formula, symmetry, system, theory, remark, result, experimental value
Pb₂YSbO₆, "C2/m, no. 12", "neutral Y antisite on the Sb site, 40 atoms per supercell", PBEsol, "doubtful: the moment doesn't fit the electron count, so bands are partly filled on this k-mesh", net spin magnetisation per cell 1.815 Bohr magnetons; maximum local spin moment 0.247 Bohr magnetons, -
Ag-Cu compound Ag₇Cu, "P1̄, no. 2", "neutral Ag vacancy (site 4 of 4), 24-atom supercell, Cu-rich conditions", PET-OMat-S (machine-learned potential), -, defect formation energy 0.8 eV, -
LaMn2SiN, Cmcm, "(100) surface, 5.7 Å film", PBEsol, not the ground state, electronic DOS in a window of about ±0.2 eV centered on the Fermi energy 0.843 states/eV per atom; degree of spin polarisation around E_F -3.48 %; maximum local spin moment 2.091 Bohr magnetons, -
TiNbGe, P4/nmm, "(101) surface, 9.7 Å film", r²SCAN, -, mean nearest-neighbour distance 2.607 angstrom; film thickness t from the outermost nuclear positions 8.485 angstrom; closest atom–atom distance 2.541 angstrom, -
calcium zinc copper germanide (Ca₂Zn₇Cu₅Ge₄), "Fmm2, no. 42", -, PBEsol, -, E_f -0.2 eV per atom, -
Ba4LaSn3O12, Im-3m, "neutral Ba vacancy, 40-atom cell, from the pure elements", HSE06, doubtful: it includes the strain energy of another functional's geometry, defect formation energy 10.5 eV, -
Pb₂STe, "R3m, no. 160", "(112̄0) face, 8.5 Å slab", r²SCAN+rVV10+SOC, -, ionization potential (IP) 4.9 eV, -
Hf-Ir-In compound HfIrIn, "P6̄2m, no. 189", "neutral Ir antisite on the In site, 27 atoms per supercell", r²SCAN+SOC, -, electronic DOS in a window of about ±0.4 eV centered on the Fermi energy 0.493 states/eV per atom, -
Heusler ScCu2Ga, Fm-3m, "(110) surface, 6.5 Å film", HISS, -, calculated band gap 0.0 eV, -
Ni-Ag-In compound Ni₂AgIn₂, "P3m1, no. 156", -, LDA, -, electronic DOS in a window of about ±0.2 eV centered on the Fermi energy 0.578 states/eV per atom, -
BiSrO₂Br, "P2₁/m, no. 11", "(010) face, 10.6 Å slab", HSE06, -, electron affinity χ 1.7 eV, -
CoTeI, "Pmmn, no. 59", -, rVV10, -, softest optical mode frequency at q = 0 (negative if unstable) 51.34 cm⁻¹, -
Hf2GaC, R-3m, "(11-20) surface, 4.9 Å film", r²SCAN, -, surface energy 2.5 J/m², -
NbW2SnS8, P3m1, "neutral S vacancy (site 1 of 8), 36-atom cell", HSE12s+SOC, -, electronic DOS in a window of about ±0.4 eV centered on the Fermi energy 0.217 states/eV per atom, -
Co2Al5, P63/mmc, "Re substituting for Co (12-fold site), 1 in 8", LDA, -, electronic DOS in a window of about ±0.4 eV centered on the Fermi energy 0.387 states/eV per atom, -
Zr₂Hf₄CN₅, "C2/m, no. 12", "substitutional O impurity at the N site (site 2 of 3), 1 of 15 replaced", r²SCAN, -, lattice parameter a 5.590 angstrom; lattice parameter b 9.709 angstrom; c-axis length 5.597 angstrom; ⟨d⟩ from the doped site to its 6 NNs 2.367 angstrom; lattice volume change on a per-atom basis 0.161 %, -
PtSn₂S₄Se₂, "Cm, no. 8", -, GLLB-SC, doubtful, directionally averaged hole effective mass (harmonic mean) 0.643 m_0, -
Zn3Si3WO12, R3, "Hg substituting for Zn, 1 in 6", HSE06, -, substitution energy E_sub 2.8 eV, -
CdSn4Te5, I4/mmm, "(100) surface, 8.8 Å film", HSE06, -, calculated minimum direct band gap 0.952 eV, -
Ga-Al compound Ga₈Al₃, "C2/m, no. 12", "(100) face, 4.3 Å slab", HSE06, doubtful, electronic DOS in a window of about ±0.2 eV centered on the Fermi energy 0.411 states/eV per atom, -
Sc-Ag-Zn compound Sc₅Ag₄Zn, "P4/mmm, no. 123", -, PET-OMAD-S (machine-learned potential), -, E_f -0.3 eV per atom, -
Ir-Ni-Pd compound Ir₁₀NiPd, "I4/mmm, no. 139", -, PET-OMat-S (machine-learned potential), -, bulk modulus B 296 GPa, -
Ba-Mg-Au compound BaMg₂Au, "R3m, no. 160", "(112̄0) face, 4.8 Å slab", PBEsol, -, workfunction 2.6 eV, -
yttrium cobalt aluminum germanide (Y₂Co₃AlGe₄), "P4̄m2, no. 115", "neutral Y vacancy, vs. pure elements, 30 atoms/cell", rVV10, doubtful: it includes the strain energy of another functional's geometry, defect formation energy 3.6 eV, -
copper(I) tetraiodomercurate(II), "P4̄2m, no. 111", -, HSE06, doubtful, calculated largest gap near E_F 1.414 eV, "Cu2HgI4 (I-42m): band gap = 1.96 eV (film, optical measurement)"
copper silver gold oxide (CuAg₃Au₄O₈), "Pm, no. 6", -, LDA, -, electronic DOS in a window of about ±0.4 eV centered on the Fermi energy 0.344 states/eV per atom, -
Co-Pt compound CoPt₄, "I4/mmm, no. 139", -, SOGGA, -, electronic DOS in a window of about ±0.4 eV centered on the Fermi energy 1.285 states/eV per atom; degree of spin polarisation around E_F -18.35 %; maximum local spin moment 1.993 Bohr magnetons, -
In4Al3N7, I-4m2, "Ti substituting for In (site 1 of 2), 12.5% Ti", r²SCAN, -, lattice parameter a 3.315 angstrom; c-axis length 33.17 angstrom; ⟨d⟩ from the doped site to its 4 NNs 1.943 angstrom; lattice volume change on a per-atom basis -1.063 %, -
CaSb₇Te₆, "R3m, no. 160", large pair separation, LDA, -, calculated highest occupied to lowest unoccupied eigenvalue gap 0.000 eV, -
Mg4IrRh3, R-3m, "neutral Ir-on-Mg antisite (next to 3 Ir and 5 Rh), 32-atom cell, from the pure elements", PBEsol, -, defect formation energy 0.6 eV, -
Fe-Co-Ni compound Fe₅CoNi₄, "P4/m, no. 83", "(110) face, 7.9 Å slab", SevenNet-l3i5 (machine-learned potential), -, surface energy 2.5 J/m², -
Ta-Tc-Ir-Al compound TaTcIrAl, "F4̄3m, no. 216", "(110) face, 6.5 Å slab", HSE12s, -, electronic DOS in a window of about ±0.2 eV centered on the Fermi energy 0.438 states/eV per atom, -